Cs3MnF7 (P4/mbm): calculated and measured properties

### Lattice constant a
| source | value | notes |
|---|---|---|
| experiment | 8.369 Å | diffraction |
| PBE+U | 8.574 Å | calculated |
| r2SCAN | 8.333 Å | calculated |

### Volume
| source | value | notes |
|---|---|---|
| experiment | 19.84 Å³/atom | diffraction |
| PBE+U | 21.1 Å³/atom | calculated |
| HSE06 | 20.55 Å³/atom | calculated |
| r2SCAN | 19.68 Å³/atom | calculated |
| r2SCAN+U | 19.7 Å³/atom | calculated |
| HSEsol | 19.28 Å³/atom | calculated |

### Lattice constant c
| source | value | notes |
|---|---|---|
| experiment | 6.233 Å | diffraction |
| r2SCAN | 6.24 Å | calculated |
| PBE+U | 6.314 Å | calculated |